Calculated properties

Crystal  Symmetry  Theory  Result  measured
Y2FeC2  C2/m  r²SCAN  maximum magnetic moment on an individual atom 2.01 μB; spontaneous magnetization 0.00 T; abs(P(EF)) 0.00 %; lowest energy among non-FM spin configurations, referenced to FM -146 meV per magnetic atom  -
Mn3FeGe2  Amm2  r²SCAN  maximum magnetic moment on an individual atom 3.61 μB; spontaneous magnetization 0.00 T; abs(P(EF)) 0.00 %; lowest energy among non-FM spin configurations, referenced to FM -30 meV per magnetic atom  -
LaMn2Si2  I4/mmm  r²SCAN  maximum magnetic moment on an individual atom 3.53 μB; spontaneous magnetization 0.00 T; abs(P(EF)) 0.00 %; lowest energy among non-FM spin configurations, referenced to FM -127 meV per magnetic atom  ordered moment = 2.74 μB (for Mn, 4.2 K, neutron powder diffraction), net moment = 0.688 μB/atom (give or take 0.08, the ferromagnetic component of a canted order, at 3 K, by neutron diffraction, on a powder)
Mn2Fe3Al3  Immm  r²SCAN  maximum magnetic moment on an individual atom 3.37 μB; spontaneous magnetization 0.00 T; abs(P(EF)) 0.00 %  -